DFT results

kotoite-type Mn3(BO3)2 | r2SCAN | volume per atom: 10.3 Å3/atom [experimental value: volume = 10.44 Å³/atom (diffraction)]
SrRhSi (P4/nmm, tetragonal) | PBE | volume per atom: 24.6 Å3/atom
Ca2Cu2Ga (Immm, orthorhombic) | r2SCAN | volume per atom: 20.5 Å3/atom
Ag3Sb (Pm-3m) | r2SCAN | volume per atom: 19.3 Å3/atom [experimental value: Ag3Sb (Pmm2): volume = 18.93 Å³/atom (diffraction)]
Ca6Ni23 (Fm-3m, cubic) | r2SCAN | volume per atom: 13.9 Å3/atom
Ba3MgS4 (I-43m, cubic) | PBE | volume per atom: 27.4 Å3/atom
Ca4Mn3RuSi4 (P-4m2) | r2SCAN | volume per atom: 20.2 Å3/atom
Li4SnS4 (Fmm2, orthorhombic) | PBEsol | volume per atom: 19.5 Å3/atom
TaIr3 (P63/mmc, hexagonal) | r2SCAN | volume per atom: 14.8 Å3/atom [experimental value: TaIr3 (Pm-3m): volume = 14.67 Å³/atom (diffraction)]
Rb2NiP2 (I4/m, tetragonal) | r2SCAN | volume per atom: 35.8 Å3/atom
CsCrO2 (Pnma) | r2SCAN | volume per atom: 18.8 Å3/atom
MgFeGe (P4/nmm, tetragonal), NM calculation | r2SCAN | volume per atom: 15.4 Å3/atom
Ti5Ru7Sn3 (P3m1, trigonal) | r2SCAN | volume per atom: 15.3 Å3/atom
CsCuCo2O6 (P-1) | r2SCAN | volume per atom: 14.7 Å3/atom
BaMnSi2O6 (I4/m, tetragonal) | r2SCAN+U | volume per atom: 14.6 Å3/atom
Sc5RhGe3 (P63/mcm) | PBE | volume per atom: 19.5 Å3/atom